compound & symmetry & case & method & remark & static dielectric constant & experimental value \\
\hline
Cl3 In1 K1 & R3 & -0.5% biaxial strain in the (0001) plane & PBEsol & - & 9.8 & - \\
B1 Ba1 F1 O3 Zn1 & P-6 & +3% biaxial strain in the (11-20) plane, other dimensions held & r2SCAN & - & 13.8 & - \\
CdInGaSe2Te2 & C2 & +2.4% uniaxial strain along [001], other dimensions held & PBEsol & doubtful & 12.2 & - \\
K2 Pb1 S3 Se1 Th1 & Pm & - & PBEsol & - & 17.1 & - \\
N3 W1 Y1 & R3c & at 10 GPa & PBEsol & - & 81.3 & - \\
lithium chloride & P6$_3$/mmc & - & r2SCAN+D3(BJ)-ATM & - & 14.2 & LiCl (Fm-3m): static permittivity = 11.86 (293 K) \\
ordered SnZnSe$_{1.5}$Te$_{0.5}$ & C2 & - & r2SCAN & doubtful: it relaxed to a cell whose proportions differ from the given one's by over 8% & 17.8 & - \\
ordered Cs$_{1.25}$K$_{0.75}$S$_{0.5}$Se$_{0.5}$ & Cm & - & PBEsol & - & 7.1 & - \\
KAgC2 & P4/mmm & - & PBEsol & doubtful: it relaxed to a cell whose proportions differ from the given one's by over 8% & 5.9 & - \\
ordered Ga$_{0.5}$Al$_{0.5}$S & Pnma & - & PBEsol & - & 18.7 & - \\
F6 Li1 Rb1 Zr1 & P312 & on the lattice of RbLiTiF6 & PBEsol & - & 5.9 & - \\
BaMgZnSe3 & Cmcm & - & r2SCAN & - & 14.5 & - \\